ZnMgO2 [P3m1] (+2% equibiaxial strain in (0001), other strain components zero) was studied in PET-OMat-S (machine-learned potential), where its elastic strain energy equals 8.450 meV per atom and its average in-plane stress (tensile positive) equals 5.289 GPa.

α-SnS [Pnma] (under biaxial strain of +2.4% in the (100) plane) was studied in rVV10, where its a-axis lattice constant equals 11.32 Å, its lattice parameter b equals 4.162 Å, its unit-cell parameter c equals 4.541 Å, its density equals 4.682 g cm⁻³, its mean nearest-neighbour distance equals 2.682 Å and its shortest Sn–neighbor distance in the first coordination shell equals 2.682 Å. As measured, SnS (Pnma) has a = 11.32, b = 4.05, c = 4.242 Å (diffraction, on the paper's own axes). As measured, unstrained SnS (Pnma) has a density of 5.08 g/cm³ (288 to 298 K).

Within GGA-PBE, Hf2Ti2VN5 [R-3m] (-1.5% uniaxial strain along [11-20]) is found to have a unit-cell parameter c of 37.66 Å, a density of 9.337 g cm⁻³, a mean nearest-neighbour distance of 2.153 Å, a shortest N–neighbor distance in the first coordination shell of 2.108 Å, a distance from nitrogen to the furthest atom in its first coordination sphere of 2.237 Å and a mean lateral strain ε_lat of 0.383 %.

Al2CuIr [P4/mmm] (at a pressure of 2 GPa) was studied in PET-MAD-S 1.6 (machine-learned potential) (remark: without LO-TO splitting), where its highest Γ-point phonon frequency equals 389 1/cm.

ZnMgSi2As4 [I-4] (uniaxial strain ∥ [110]: -3.6%) was studied in PW91, where its reciprocal of the direction-averaged inverse hole effective mass equals 0.208 mₑ.

Within r²SCAN, Ni4SiGe [P-6m2] is found to have an average DOS within approximately ±0.2 eV of the Fermi level of 0.558 states/eV per atom.

orthorhombic VLaO3 (ferromagnetic) was studied in GGA-PBE, where its total magnetic moment per atom equals 0.40 μ_B/atom.

Ga2SnCdLi2 [R3m] was studied in GGA-PBEsol, where its E_f equals -0.18 eV per atom.

GeZnO2 [P4/nmm] was studied in GGA-PBEsol, where its E_f equals -1.10 eV per atom.

SnTi2PbO6 [P4/mmm] was studied in GGA-PBEsol, where its reciprocal of the direction-averaged inverse hole effective mass equals 0.388 mₑ.

Bi2Te3 [R-3m] (+1.6% equibiaxial strain in (0001), other strain components zero) was studied in GGA-PBE, where its calculated Eg equals 0.22 eV. Experiment gives unstrained Bi2Te3 (R-3m) a band gap of 0.13 eV (298 K).

HgCdSeTe [R3m] was studied in PET-MAD-S 1.6 (machine-learned potential), where its lowest zone-center optical phonon frequency (negative if imaginary) equals 24.97 1/cm.